Simulation summary

| Formula | Symmetry | System | Theory | Remark | Result | measured |
|---|---|---|---|---|---|---|
| hexagonal RbBaSb (rubidium barium antimonide) | P6_3/mmc | - | HSE06 | - | lattice constant a 6.112 Å; lattice constant c 7.528 Å; density 4.698 g/cm³; mean distance to the nearest neighbour 3.607 Å | - |
| monoclinic tungstic oxide | P2_1/c | under uniaxial strain of +1% in the [010] direction | PBEsol | doubtful: the cells may differ in a second way, such as a distortion that only some of them made, so their differences needn't come from the stated change | lattice constant a 7.433 Å; lattice constant c 10.74 Å; shortest distance from W to its first shell of neighbours 1.770 Å; longest distance from W to its first shell of neighbours 2.123 Å; mean transverse strain -0.611 % | WO3 (monoclinic, P21/c): a = 7.297, b = 7.528, c = 7.68 Å (powder, P21/n setting, XRD Rietveld refinement, on the paper's own axes) |
| In3Al2P3As2 | Imm2 | -2% biaxial strain in the (001) plane | HSE06 | - | lattice constant a 4.016 Å; lattice constant b 4.026 Å; lattice constant c 29.69 Å; density 4.436 g/cm³; mean distance to the nearest neighbour 2.475 Å; shortest distance from P to its first shell of neighbours 2.391 Å | - |
| monoclinic TlOsOCl4 | C2/m | - | r2SCAN+rVV10 | - | lattice constant a 11.85 Å; lattice constant b 3.682 Å; lattice constant c 7.298 Å; density 6.092 g/cm³; mean distance to the nearest neighbour 2.310 Å; β of the conventional cell 108.9 ° | - |
| CSi3 | P-6m2 | +2.25% biaxial strain in the (0001) plane | r2SCAN | - | lattice constant a 3.499 Å; lattice constant c 11.62 Å; density 2.596 g/cm³; mean distance to the nearest neighbour 2.047 Å; shortest distance from C to its first shell of neighbours 1.922 Å; longest distance from C to its first shell of neighbours 2.095 Å | - |
| orthorhombic TiMo2VSi4 (titanium molybdenum vanadium silicide) | Pmm2 | - | r2SCAN | - | lattice constant a 3.078 Å; lattice constant b 7.834 Å; lattice constant c 4.681 Å; density 5.929 g/cm³; mean distance to the nearest neighbour 2.556 Å | - |
| monoclinic TeSbI | P2_1/m | - | r2SCAN+D3(BJ) | - | lattice constant a 7.003 Å; lattice constant b 4.271 Å; lattice constant c 7.476 Å; density 5.589 g/cm³; mean distance to the nearest neighbour 3.022 Å; mean distance from Sb to its 6 nearest neighbours 3.098 Å | TeSbI (Pnma): density = 5.96 g/cm³ (298 K, X-ray) |
| rhombohedral SiCl3 | R-3 | pressurized to 8 GPa | HSE06+D3 | - | lattice constant a 5.633 Å; lattice constant c 18.52 Å; density 2.631 g/cm³; mean distance to the nearest neighbour 2.003 Å; shortest distance from Si to its first shell of neighbours 2.003 Å; longest distance from Si to its first shell of neighbours 2.003 Å | - |